Task: estimate the DFT (PBEsol) result for Ga$_{2}$SrLi$_{2}$ (space group I4/mmm).
Answer: DOS near E$_{F}$ (about ±0.2 eV) 0.311 states/eV per atom

Q: What does DFT (PBEsol) give for wurtzite gallium mononitride (under biaxial strain of +1% in the (0001) plane)?
A: The volume per atom is 12 Å^3/atom.
In the lab, unstrained GaN (P63mc) shows a volume of 11.52 Å³/atom (diffraction).

Task: estimate the SCAN result for a two-dimensional (2D) nanosheet of SnGeSe$_{4}$.
Answer: E$_{vac}$ − E$_{VBM}$ 6.0 eV

Q: What does DFT (PBEsol) give for Zn$_{2}$SnMgO$_{4}$ (space group P$\bar{4}$2m) (ε_[001] = -0.8%, uniaxial) (remark: doubtful)?
A: The hole effective mass (harmonic mean over directions) is 1.539 m0.

Q: What does WC give for BaSrNCl (space group R3m)?
A: The volume per atom is 25 Å^3/atom.

Task: estimate the PBE0@PBE result for Ga2AlSbAs2 (space group Cm).
Answer: computed VBM–CBM gap 1.8 eV

Q: What does PBE+D3(BJ) give for cadmium monoxide (space group P4/nmm)?
A: The crystal density is 7.700 g/cm^3, the a-axis length is 4.186 angstrom and the lattice constant c is 3.160 angstrom.
Experiment gives CdO (cubic, Fm-3m) a density of 8150 kg/m³ (298 K).

Task: estimate the rev-vdW-DF2 result for W$_{3}$Ti$_{2}$ZrN$_{6}$ (space group P3m1).
Answer: DOS near E$_{F}$ (about ±0.4 eV) 0.403 states/eV per atom

Task: estimate the DFT (PBEsol) result for IrPdNi2Si4 (space group Pm) (+1% biaxial strain in the (010) plane).
Answer: a-axis length 5.310 angstrom, b-axis lattice constant 3.349 angstrom, lattice constant c 5.956 angstrom, crystal density 8.283 g/cm^3, average nearest-neighbor distance 2.334 angstrom and smallest first-neighbour distance of nickel 2.274 angstrom

Q: What does Stillinger-Weber (force field) give for Zn$_{4}$SSe$_{2}$Te (space group Pmm2) (ε_[100] = -1%, uniaxial)?
A: The volume per atom is 24 Å^3/atom.

Q: What does PET-OMAD-S (machine-learned potential) give for SiSn (space group Cm) (under biaxial strain of +0.75% in the (001) plane)?
A: The ΔE vs. the undeformed cell is 0.820 meV/atom and the mean in-plane normal stress in the tension-positive convention is 0.664 GPa.

Q: What does rev-vdW-DF2 give for ScGe$_{2}$SbSe$_{5}$ (space group P3m1) (ε_[1$\bar{1}$00] = -1.5%, uniaxial)?
A: The average transverse strain is 0.407 %.